DFT results

Within PBEsol, Fe2Co2PtNi3 (P4mm) (-3% uniaxial strain along [001]) is found to have a DOS near EF (about ±0.2 eV) of 0.752 states/eV per atom, a DOS spin polarization near EF of -52.91 % and a maximum spin magnetic moment on a single atom of 2.881 μB.
magnesite (MgCO3) (R-3c) was studied in RPBE, where its mean atomic volume equals 10.1 Å³/atom. In the lab, MgCO3 (R-3c) shows a volume of 9.29 Å³/atom (diffraction).
WSeTe (P-6m2, No. 187) was studied in HSE06@PBE, where its calculated electronic band gap equals 1.13 eV.
ordered Sc0.5Al0.5N (Pna21, No. 33) was studied in PBEsol, where its mean atomic volume equals 11.9 Å³/atom.
Si (Ia-3) was studied in Tersoff (force field), where its bulk modulus K equals 96 GPa. When it is measured, the bulk modulus is 117 GPa (Si-III (bc8), pressure derivative fixed at 5, compression).
Within Stillinger-Weber (force field), Cd3ZnTe2Se2 (Cmm2) (+1.5% uniaxial strain along [010]) is found to have a mean atomic volume of 29.5 Å³/atom.
NiAs2O6 (P-31m) was studied in PBEsol, where its mean atomic volume equals 9.7 Å³/atom.
Ge5Si6 (C2/c, No. 15) (pressure: 6 GPa) was studied in TPSS, where its DOS near EF (about ±0.4 eV) equals 0.389 states/eV per atom.
Within rev-vdW-DF2, Ag4NCl (P-6m2, No. 187) is found to have a mean atomic volume of 16.8 Å³/atom.
Mg6S2SeTe3 (Cm, No. 8) was studied in SevenNet-0 (machine-learned potential), where its enthalpy of formation equals -1.10 eV/atom.
CsLi2Cl3 (Cmcm, No. 63) was studied in PBEsol, where its mean atomic volume equals 26.0 Å³/atom.
Within PBEsol, W3CrN4 (P3m1, No. 156) (remark: doubtful: it includes the strain energy of another functional's geometry) is found to have an enthalpy of formation of -0.32 eV/atom.
Within PBE, Ca2WN2 (C2/m) (+1.5% biaxial strain in the (100) plane) is found to have a mean atomic volume of 17.2 Å³/atom.
Within PET-OMAD-S+D3(BJ) (machine-learned potential), In3Ga2AlAs6 (P-4m2, No. 115) (remark: without LO-TO splitting) is found to have a highest optical phonon frequency at Γ of 363 cm-1.
NiAl2 (C2/m) (-1.5% biaxial strain in the (001) plane) was studied in PBE, where its calculated electronic band gap equals 0.00 eV.
CoCu (R-3m, No. 166) was studied in PBE, where its total magnetic moment per atom equals 0.83 μB per atom.
Ge2Sb2Te5 (GST) (Cm, No. 8) was studied in PBE, where its ⟨dNN⟩ (Sb site, 6-fold coordination) equals 3.092 Å.
Within PET-OMat-S+D3(BJ) (machine-learned potential), YScInN3 (Imm2, No. 44) (remark: without LO-TO splitting) is found to have a highest optical phonon frequency at Γ of 538 cm-1.
ordered Si0.5Ge0.5 (P63/mmc, No. 194) was studied in PBEsol, where its bulk modulus K equals 81 GPa.
Sn4As3 (R-3m, No. 166) was studied in PET-OMat-S (machine-learned potential), where its enthalpy of formation equals -0.08 eV/atom.
α-Fe2O3 (R-3c) was studied in TPSS, where its total magnetic moment per atom equals 0.00 μB per atom. As measured, it has a saturation moment per atom of 0.002 μB (α (hematite), in a saturating field, along perpendicular to [111], weak ferromagnetic moment of canted antiferromagnet).
Within r2SCAN, Ba3PbHf2O9 (P4/mmm) is found to have an electron band mass of 0.35 m_e.
Within PBEsol, NaLiBa2Bi2 (P-62m, No. 189) is found to have a hole eff. mass (directional harmonic avg.) of 0.134 m_e.
H2TiWO6 (R3) was studied in PET-OMAD-S (machine-learned potential), where its mean atomic volume equals 8.3 Å³/atom.